Simulation summary

1. LaSc3N4 [Cmmm], fixed YSc3N4 cell: PBE incompressibility 228 GPa
2. Ti2AgAl [P4/mmm]: PET-OMat-S (machine-learned potential) incompressibility 107 GPa
3. IrCu3 [C2/m]: PET-OMat-S (machine-learned potential) incompressibility 182 GPa
4. Nb4CN3 [Pmn2_1]: PET-MAD-S 1.6 (machine-learned potential) incompressibility 267 GPa
5. PtPb3Se2Te2 [Pm]: GFN1-xTB (tight binding) (remark: doubtful: it relaxed to a cell whose proportions differ from the given one's by over 8%) incompressibility 69 GPa
6. chalcopyrite copper gallium sulfide: PET-MAD-S 1.6 (machine-learned potential) incompressibility 78 GPa [experiment: bulk modulus 96 GPa]
7. MoSSe [P-3m1]: GFN1-xTB (tight binding) (remark: doubtful: it relaxed to a cell whose proportions differ from the given one's by over 8%) incompressibility 48 GPa
8. Cd4Se3Te [P3m1]: SevenNet-l3i5 (machine-learned potential) incompressibility 40 GPa
9. Sc2InAlN4 [P2/m]: LDA incompressibility 226 GPa
10. NbW5 [Cmmm]: PBEsol incompressibility 296 GPa
11. Nb4CrCN4 [R3m]: PET-OMat-S (machine-learned potential) incompressibility 240 GPa
12. In3Al3P5As [Pmm2]: MACE-MPA-0 (machine-learned potential) incompressibility 82 GPa
13. Fe3GeS4O [P-6m2]: PET-OMat-S (machine-learned potential) incompressibility 74 GPa
14. LiBe2SnGe [P4/nmm]: PET-OMAD-S (machine-learned potential) incompressibility 64 GPa
15. Cd5HgS3Se3 [P3m1]: Stillinger-Weber (force field) incompressibility 57 GPa
16. Hf3SiO8 [P-43m]: PBE incompressibility 235 GPa
17. LaPd2Ge3 [P6/mmm]: PBEsol incompressibility 111 GPa
18. Ge3Sb4 [P63/m]: PET-OMat-S (machine-learned potential) incompressibility 25 GPa
19. FeSi-type ruthenium monosilicide: PBE incompressibility 206 GPa
20. CdZnTe2 [R3m]: bond-order (force field) incompressibility 45 GPa
21. HgS2 [Pa-3]: PET-MAD-S 1.6 (machine-learned potential) (remark: doubtful: the cell is unstable against strain in DFT) incompressibility 50 GPa
22. YLuSi2O7 [C2]: PBEsol incompressibility 148 GPa
23. wurtzite AlN [P63mc]: PBEsol incompressibility 202 GPa [experiment: bulk modulus 211 GPa]
24. yttrium palladium bismuthide [F-43m], fixed YNiBi cell: LDA incompressibility 160 GPa
25. SnSiO4 [Pnc2]: PBE incompressibility 105 GPa
26. BaSr2Zn3O6 [C2]: rigid-ion Morse (force field) incompressibility 79 GPa
27. Ru2FeBi [Fm-3m]: PBE incompressibility 170 GPa
28. double perovskite cesium sodium yttrium fluoride: PBE incompressibility 31 GPa
29. C5SiN8 [I-4]: PET-OMat-S (machine-learned potential) incompressibility 345 GPa
30. zinc telluride [F-43m]: LDA+U incompressibility 56 GPa [experiment: bulk modulus 50.6 GPa (zinc blende (ZnTe-I), powder, high-pressure XRD)]
31. Cs2BrI [P4/mmm]: PBEsol incompressibility 11 GPa
32. palladium silicide [Pnma]: PBEsol incompressibility 199 GPa